Calculated properties

DFT (PBEsol) run on orthorhombic H3GaNF3 (space group Aem2, No. 39), +2.25% biaxial strain parallel to (010) finished: atomic volume = 9.2 Å3/atom [observed: unstrained H3GaNF3 (Aem2): volume = 9.14 Å³/atom (diffraction)]
MACE-MPA-0 (machine-learned potential) run on trigonal CaMg2Hf9C3 (space group P-3m1, No. 164) finished: atomic volume = 19.0 Å3/atom
DFT (PBEsol) run on trigonal ThCu2Sb2 (space group P-3m1, No. 164), +1.5% biaxial strain parallel to (0001) finished: atomic volume = 23.1 Å3/atom
DFT-LDA run on tetragonal AgAl2Te4 (space group P-42m, No. 111) finished: atomic volume = 30.0 Å3/atom